Computed values

hexagonal Ni₂SbZr [P6₃/mmc]
functional: SevenNet-0 (machine-learned potential)
C44: 41.17 GPa
ν_H: 0.397
longitudinal wave velocity of the polycrystalline aggregate: 4.653 km/s
polycrystalline transverse sound velocity: 1.926 km/s
Debye characteristic temperature from elastic data: 256.7 K

monoclinic Re₃STe₇W [Pm]
functional: r²SCAN+rVV10
density ρ: 9.268 g/cc
mean nearest-neighbour distance: 2.635 Å
lattice constant a: 6.184 Å
cell parameter along the b axis: 3.400 Å
unit-cell parameter c: 14.25 Å
∠(a, c) of the conventional cell: 94.07 °

cubic Cr₃CuN [Pm3̄m]
functional: DFT-PBEsol
volume: 10.5 Å³ per atom

rhombohedral InN₂Sc [R3̄m]
functional: DFT-PBEsol
G_Hill: 121.2 GPa
VRH Young's modulus: 301.6 GPa
C11: 382.6 GPa
C12: 112.2 GPa
C13: 100.1 GPa

KI [Pm-3m], +1.6% biaxial strain in the (110) plane
functional: DFT-PBEsol
remark: without LO-TO splitting
highest-frequency Γ mode without LO–TO splitting: 79 cm^-1
lab value: KI (Fm-3m): highest zone-centre phonon = 101 cm⁻¹ (film, far-infrared transmission)

monoclinic CaF₅Ni [C2/c]
functional: DFT-r2SCAN
net spin moment: 0.07 μB/atom

alpha-quartz silicon dioxide, -3% (0001) biaxial strain
functional: DFT-PBE
volume: 11.9 Å³ per atom
lab value: unstrained SiO2 (P3121): volume = 12.58 Å³/atom (diffraction)

rhombohedral NiPt [R3̄m]
functional: DFT-PBEsol
near-Fermi-level density of states (DOS, window half-width ≈ 0.2 eV): 1.492 states/eV per atom
Fermi-surface average of v_F: 3.310 10⁵ m/s
spin polarization near E_F: -62.38 %
max. atomic spin moment m_s: 0.747 μ_B
polarization-averaged intraband plasma energy: 6.972 eV
ħω_p,ab: 7.406 eV
lab value: Ni0.5Pt0.5 (alloy, Fm-3m): ordered moment = 0.28 μB (for Ni, magnetic diffuse neutron scattering)

Cd4SSeTe2 [P3m1], +0.75% biaxial strain in the (0001) plane
functional: DFT-PBE
energy relative to the unstrained structure: 0.655 meV/atom
mean in-plane stress (negative in compression): 0.520 GPa

orthorhombic CaGe₂HfMg [Cmmm], +1% (001) biaxial strain
functional: DFT-PBEsol
lattice constant a: 9.883 Å
cell parameter along the b axis: 10.39 Å
unit-cell parameter c: 3.999 Å
density ρ: 6.278 g/cc
mean nearest-neighbour distance: 2.726 Å
minimum first-shell coordination distance d_min of Ca: 2.920 Å

monoclinic Si₁₁Sn [Cm], with the lattice vectors of GeSi₁₁
functional: DFT-PBEsol
mean nearest-neighbour distance: 2.335 Å
average nearest-neighbor distance at the 4-coordinate Sn site: 2.497 Å

monoclinic Cr₃O₈Sn [C2/m]
functional: MACE-MPA-0 (machine-learned potential)
wavenumber of the lowest-lying optical phonon at the Brillouin zone centre (negative if imaginary): 116.9 cm^-1

trigonal Hg₂Se₃Te₃Zn₄ [P3m1]
functional: SevenNet-l3i5 (machine-learned potential)
G_Hill: 15.26 GPa
VRH Young's modulus: 40.85 GPa
C11: 61.27 GPa
C12: 34.45 GPa
C13: 27.35 GPa
C33: 80.02 GPa

elemental bismuth-V
functional: PW91
near-Fermi-level density of states (DOS, window half-width ≈ 0.4 eV): 0.681 states/eV per atom

marcasite-type FeP2 [Pnnm], +3% biaxial strain in the (001) plane
functional: MACE-MPA-0 (machine-learned potential)
energy relative to the unstrained structure: 29.64 meV/atom
mean in-plane stress (negative in compression): 11.99 GPa

Sn2PtS2Se4, sheet, +3.2% biaxial strain in its plane
functional: DFT-PBEsol
mean nearest-neighbour distance: 2.552 Å
distance between the outermost atomic planes: 3.109 Å
minimum first-shell coordination distance d_min of Sn: 2.592 Å
longest Sn bond length in the first coordination shell: 2.743 Å